First-principles data

When B2 FeCo [Pm-3m] is calculated with GGA-PBEsol, the DOS near EF (about ±0.2 eV) is 0.723 states/eV per atom, the average band velocity magnitude at EF is 3.862 10⁵ m/s, the spin polarization around the Fermi energy is -55.94 %, the largest on-site spin moment is 2.739 μB, the Drude ħω_p (rms average over x, y and z) is 6.373 eV and the ⟨ρλ⟩ (orientational average) is 7.366 10⁻¹⁶ Ω m². When FeCo (Pm-3m) is measured, the ordered moment is 3.05 μB (ordered CsCl type, for Fe, approximate).

We ran GFN1-xTB (tight binding) on CSi3 [P3m1] (uniaxial strain ∥ [0001]: +1%) and found that its DOS near EF (about ±0.2 eV) is 0.059 states/eV per atom, its elastic strain energy is 1.367 meV atom⁻¹ and its σ (uniaxial, tension positive) is 2.395 GPa.

We ran GGA-PBE on CuO [P42/mmc] (uniaxial strain ∥ [110]: +1%) and found that its DOS near EF (about ±0.2 eV) is 0.563 states/eV per atom, its average band velocity magnitude at EF is 2.916 10⁵ m/s, its elastic strain energy is 0.098 meV atom⁻¹ and its σ (uniaxial, tension positive) is 0.301 GPa.

We ran GGA-PBEsol on Rb2Cu2Cl3Br3 [Cm] and found that its DOS near EF (about ±0.2 eV) is 0.663 states/eV per atom.

When CoNi2Si6 [I4/mmm] is calculated with PW91, the DOS near EF (about ±0.2 eV) is 0.174 states/eV per atom.

We ran rev-vdW-DF2 on GeSn3C4 [Pmm2] and found that its DOS near EF (about ±0.2 eV) is 0.286 states/eV per atom.

We ran DFT-LDA on hexagonal close-packed Pd and found that its DOS near EF (about ±0.2 eV) is 2.249 states/eV per atom and its average band velocity magnitude at EF is 2.624 10⁵ m/s.

We ran r2SCAN meta-GGA on cubic LaFeO3 and found that its DOS near EF (about ±0.2 eV) is 0.297 states/eV per atom, its spin polarization around the Fermi energy is -33.80 % and its largest on-site spin moment is 3.726 μB. When LaFeO3 (Pnma) is measured, the ordered moment is 3.77 μB (powder, for Fe, time-of-flight neutron diffraction).

When CrNbC [P2/m] is calculated with DFT-LDA, the DOS near EF (about ±0.2 eV) is 0.646 states/eV per atom.

We ran LAK on Ti2HfMoSi4 [Pmm2] (at p = 2 GPa) (remark: doubtful) and found that its DOS near EF (about ±0.2 eV) is 0.506 states/eV per atom.

When Tl [Im-3m] is calculated with DFT-LDA (remark: doubtful), the DOS near EF (about ±0.2 eV) is 0.484 states/eV per atom.

When NbW3 [Ama2] is calculated with GGA-PBE, the DOS near EF (about ±0.2 eV) is 0.662 states/eV per atom.

We ran SCAN on SnGe [P63/mmc] (remark: doubtful) and found that its DOS near EF (about ±0.2 eV) is 0.450 states/eV per atom.

When CaMn2As2 [P-3m1] (+2% biaxial strain in the (0001) plane) is calculated with GGA-PBEsol (remark: doubtful), the DOS near EF (about ±0.2 eV) is 0.210 states/eV per atom.

We ran GGA-PBEsol on SnCdSe2 [R-3m] (constrained to the SnHgSe2 lattice) (remark: doubtful) and found that its DOS near EF (about ±0.2 eV) is 0.103 states/eV per atom.

When NiSe [F-43m] (constrained to the CuSe lattice) is calculated with DFT-LDA, the DOS near EF (about ±0.2 eV) is 1.093 states/eV per atom, the average band velocity magnitude at EF is 4.893 10⁵ m/s, the GH is 19.46 GPa, the Young's modulus (Voigt–Reuss–Hill average) is 53.24 GPa, the C11 is 85.59 GPa and the C12 is 58.08 GPa.

When Ru2PdNiSi2 [P-6m2] is calculated with GGA-PBE, the DOS near EF (about ±0.2 eV) is 0.711 states/eV per atom.

When GaAlNP [Pmm2] ((001) in-plane biaxial strain of -2%) is calculated with DFT-LDA (remark: doubtful), the DOS near EF (about ±0.2 eV) is 0.076 states/eV per atom.

We ran r2SCAN meta-GGA on ZrWS4 [P-6m2] (remark: doubtful) and found that its DOS near EF (about ±0.2 eV) is 0.162 states/eV per atom.

We ran DFT-LDA on alpha-Al and found that its DOS near EF (about ±0.2 eV) is 0.369 states/eV per atom, its average band velocity magnitude at EF is 15.12 10⁵ m/s, its GH is 36.38 GPa, its Young's modulus (Voigt–Reuss–Hill average) is 95.31 GPa, its C11 is 129.0 GPa and its C12 is 60.91 GPa. Experimentally, Al (Fm-3m) has a shear modulus of 26 GPa (typical value), a Young's modulus of 70 GPa (thin rod), a C11 of 108 GPa (fcc) and a C12 of 62.2 GPa (cubic, single crystal).

When La2TiScO6 [P4/mmm] is calculated with PW91, the DOS near EF (about ±0.2 eV) is 0.439 states/eV per atom.

We ran r2SCAN meta-GGA on RuNbO4 [Cmmm] and found that its DOS near EF (about ±0.2 eV) is 0.363 states/eV per atom, its spin polarization around the Fermi energy is -68.52 % and its largest on-site spin moment is 0.989 μB.

When K2PtCl6-type Rb2WCl6 is calculated with GGA-PBE, the DOS near EF (about ±0.2 eV) is 1.334 states/eV per atom, the GH is 5.48 GPa, the Young's modulus (Voigt–Reuss–Hill average) is 13.97 GPa, the C11 is 15.63 GPa, the C12 is 7.60 GPa and the C44 is 6.76 GPa.

When TaWMo [Fmm2] ((001) in-plane biaxial strain of -1.6%) is calculated with DFT-LDA, the DOS near EF (about ±0.2 eV) is 0.454 states/eV per atom, the average band velocity magnitude at EF is 8.469 10⁵ m/s, the elastic strain energy is 11.70 meV atom⁻¹ and the direction-averaged in-plane stress σip (positive for tension) is -7.515 GPa.